DFT results

CdSb2O6 in P-31m, #162 / AFQMC on cohesion (with the RPA's size correction) / AFQMC atomization energy per atom: 4.094 eV per atom / relative correlation contribution to the cohesive energy: 53 %
(C4H4N2)(C2I2) in P-1, #2 / r2SCAN+rVV10 / mean atomic volume: 15.1 Å³ per atom [observed: volume = 15.73 Å³/atom (293 K, diffraction)]
Sr5Cu2O8 (101) surface in I4/mmm, #139 / DFT-r2SCAN / γ_surf: 0.90 J/m²
MnIrO4 in I4_1md, #109 / DFT-r2SCAN / mean atomic volume: 9.9 Å³ per atom
KZnAs in P6_3/mmc, #194 / AFQMC on cohesion (against r2SCAN+rVV10) / auxiliary-field quantum Monte Carlo correction to the cohesive energy: -0.20 eV per atom
V3Mo2B6 (151) surface in Cmmm, #65 / DFT-r2SCAN / γ_surf: 3.17 J/m²
copper pyrovanadate in Fdd2, #43 / DFT-r2SCAN / mean atomic volume: 12.8 Å³ per atom [observed: volume = 12.67 Å³/atom (diffraction)]
Cr3GeC in Cmcm, #63 / r2SCAN+DMFT at 600 K with a fixed double counting / magnetic-ion contribution to the states at the poorer edge of the DMFT gap (0 if there is no gap or a wide band sets it): 0.00 %